DFT results

compound & symmetry & case & functional & remark & result & observed \\
\hline
AgGaO2 & Pna21 & +1% biaxial strain in the (100) plane, other dimensions held & PBEsol & doubtful: the gap is so narrow that the bands may be inverted & hole effective mass m$_{h}$* harmonically averaged over directions 6.121 mₑ & - \\
Pb2CdS3 & I4/mmm & +0.5% biaxial strain in the (110) plane & SevenNet-0 (machine-learned potential) & - & E$_{strain}$ 0.360 meV atom⁻¹; avg. in-plane stress (+ = tension) 0.449 GPa & - \\
bcc Cr & - & - & HSE06 & - & calculated band-gap energy 0.00 eV & band gap = 0 eV (a metal, no gap) \\
CdSn3Se4 & R-3m & - & PBEsol & - & atomic volume 25.4 Å^3/atom & - \\